With r2SCAN+rVV10, we obtain for BiInTe (C2/m, No. 12) a V/N of 35.4 Å3/atom.

Calculations on FeRh2Cd (P4/mmm, No. 123) with r²SCAN yield a V/N of 14.8 Å3/atom.

Calculations on NiGa7Mo8O32 (Fmm2, No. 42) with r2SCAN+U yield a V/N of 10.6 Å3/atom.

With r²SCAN, we obtain for Rb16SrHg7F32 (P4/mmm) a V/N of 20.8 Å3/atom.

Calculations on CsGa7 (R-3m, No. 166) with r²SCAN yield a V/N of 23.0 Å3/atom. As measured, CsGa7 (R-3m) has a volume of 22.97 Å³/atom (diffraction).

With r²SCAN, we obtain for SnGe2O6 (Ibam, No. 72) a V/N of 16.6 Å3/atom.

Calculations on SnTa3S6 (P63/mcm) with r²SCAN yield a V/N of 21.2 Å3/atom.

With r²SCAN, we obtain for Zn2HfO4 (P4_122, No. 91) a V/N of 11.7 Å3/atom.